{"formula": "Ag3AsO4", "sg": "R3c", "lab value": "Ag3AsO4 (P-43n): optical gap = 1.55 eV (from a Tauc plot for direct transitions, at an unstated temperature, by diffuse reflectance, on a powder)", "xc": "CAM-B3LYP", "theoretical smallest direct gap [eV]": 4.632}
{"formula": "tetragonal bismuth oxyselenide (Bi₂O₂Se)", "sg": "I4/mmm", "case": "+0.75% uniaxial strain parallel to [100]", "lab value": "unstrained Bi2O2Se (I4/mmm): electron mass = 0.37 m_e (along c)", "xc": "HSE06", "me* [mₑ]": 0.19}
{"formula": "tetragonal Mn₂Au₃", "sg": "I4/mmm", "case": "+1% (001) biaxial strain", "xc": "TM", "DOS within ~0.2 eV of EF [states/eV per atom]": 0.389, "spin polarization around the Fermi energy [%]": -20.15, "highest spin moment of any atom [Bohr magnetons]": 3.893}
{"formula": "Sc4AsTeSe3", "sg": "P1", "case": "P1 order", "xc": "r²SCAN", "ρ_calc [g/cm³]": 4.851, "average nearest-neighbour interatomic distance [Å]": 2.671, "lattice parameter a [Å]": 6.751, "lattice parameter b [Å]": 6.767, "cell length c [Å]": 10.35}
{"formula": "tetragonal MnPtCu₂", "sg": "P4/mmm", "case": "under 10 GPa", "xc": "LDA", "remark": "doubtful", "magnetocrystalline anisotropy K per atom (K > 0 for an easy axis) [meV/atom]": -0.212, "magnetocrystalline anisotropy energy density (positive for an easy axis) [MJ/m³]": -2.860}
{"formula": "monoclinic La₄SnPbO₁₀", "sg": "P2/m", "case": "+1.5% uniaxial strain parallel to [010]", "xc": "PBEsol", "theoretical smallest direct gap [eV]": 1.220}
{"formula": "rhombohedral SrCa₃Pt₂Pd", "sg": "R3m", "case": "R3m ordered phase, 25% dissimilar pairs", "xc": "PBEsol", "formation energy per atom [eV per atom]": -0.69}
{"formula": "tetragonal Cu₂GaScS₄", "sg": "I-4", "xc": "WC", "remark": "doubtful", "hole conductivity effective mass (directional harmonic mean) [mₑ]": 2.681}